First-principles data

Q: What does r²SCAN-L give for SiH3Br (Cmc21)?
A: The hole mass (harmonic mean over directions) is 1.753 m_e.

Task: estimate the PBEsol result for LaAuO2 (P2/c, #13).
Answer: hole mass (harmonic mean over directions) 0.423 m_e, shear modulus (Hill average) 32.17 GPa, Young's modulus (Hill average) 87.99 GPa, Poisson's ratio (Hill average) 0.367 and longitudinal speed of sound in a polycrystal 4.225 km/s

Task: estimate the r²SCAN+rVV10 result for C8H9NTe (P-1, #2) (remark: doubtful).
Answer: hole mass (harmonic mean over directions) 4.507 m_e

Q: What does LDA give for 2H-WSe2 (shear strain of +1.12% between the [1-100] and [11-20] directions)?
A: The hole mass (harmonic mean over directions) is 0.797 m_e, the energy relative to the unstrained cell is 0.636 meV/atom and the shear stress is 0.927 GPa.
In experiments on WSe2 (monolayer, P63/mmc), the hole mass is 0.45 m_e (monolayer, temperature dependence of Shubnikov-de Haas oscillation amplitude).

Task: estimate the PBEsol result for Ba3PbO4 (Cmmm, #65).
Answer: hole mass (harmonic mean over directions) 0.677 m_e, shear modulus (Hill average) 38.10 GPa, Young's modulus (Hill average) 99.13 GPa, Poisson's ratio (Hill average) 0.301 and longitudinal speed of sound in a polycrystal 4.320 km/s

Q: What does rVV10 give for C32H22O2 (P21/c, #14) (pressure: 2 GPa)?
A: The hole mass (harmonic mean over directions) is 0.628 m_e.

Q: What does r2SCAN give for Ge6S2SeTe3 (C2/m) (remark: doubtful: the gap is so narrow that the bands may be inverted)?
A: The hole mass (harmonic mean over directions) is 0.027 m_e.

Q: What does HISS give for rhombohedral BiFeO3 (remark: doubtful)?
A: The hole mass (harmonic mean over directions) is 2.353 m_e.

Q: What does WC give for Ca2MgO3 (P-3m1, #164)?
A: The hole mass (harmonic mean over directions) is 0.883 m_e.

Task: estimate the LDA result for PbSiO3 (Pmmn) (on the lattice of PbCO3).
Answer: hole mass (harmonic mean over directions) 1.066 m_e

Q: What does r2SCAN give for SrSiNbVO8 (P3, #143) (remark: doubtful)?
A: The hole mass (harmonic mean over directions) is 2.128 m_e.

Q: What does LAK give for Sc2VPO8 (I-4m2, #119) (pressure: 3 GPa)?
A: The hole mass (harmonic mean over directions) is 4.974 m_e.

Q: What does mBJ give for Zr3TiO8 (I-42m, #121) ((001) biaxial strain, ε = +0.8%) (remark: doubtful)?
A: The hole mass (harmonic mean over directions) is 1.957 m_e.

Q: What does LAK give for Ge2SnSSe2 (C2) (C2 order with 56% unlike pairs) (remark: doubtful)?
A: The hole mass (harmonic mean over directions) is 0.137 m_e.

Task: estimate the optB88-vdW result for Sr3Al3Si2SbO14 (P321, #150) (remark: doubtful).
Answer: hole mass (harmonic mean over directions) 4.707 m_e

Task: estimate the TASK result for InS (P63/mmc, #194) (pressure: 8 GPa).
Answer: hole mass (harmonic mean over directions) 0.387 m_e

Task: estimate the r2SCAN result for Ba2UCdO6 (Fm-3m, #225) (remark: doubtful).
Answer: hole mass (harmonic mean over directions) 1.160 m_e

Q: What does PBEsol give for Li9NTe3 (Pm-3m, #221)?
A: The hole mass (harmonic mean over directions) is 0.492 m_e, the shear modulus (Hill average) is 27.75 GPa, the Young's modulus (Hill average) is 66.53 GPa, the elastic constant C11 is 67.82 GPa and the elastic constant C12 is 21.33 GPa.

Task: estimate the LDA result for YCuS2 (C2/m) (on the lattice of YCuSe2).
Answer: hole mass (harmonic mean over directions) 0.685 m_e

Q: What does LDA give for MgSn5O6 (P4mm, #99) (pressure: 1.5 GPa)?
A: The hole mass (harmonic mean over directions) is 1.430 m_e.

Q: What does MGGAC give for BiCrI6 (C2, #5)?
A: The hole mass (harmonic mean over directions) is 1.387 m_e and the largest spin moment on one atom is 3.149 μB.

Task: estimate the WC result for B2SbAs (Cm, #8).
Answer: hole mass (harmonic mean over directions) 0.278 m_e

Q: What does rVV10 give for C6H7FO3 (P1, #1) (remark: doubtful)?
A: The hole mass (harmonic mean over directions) is 5.879 m_e.

Task: estimate the r2SCAN result for Pb3ZnS4 (Pmn21, #31).
Answer: hole mass (harmonic mean over directions) 0.518 m_e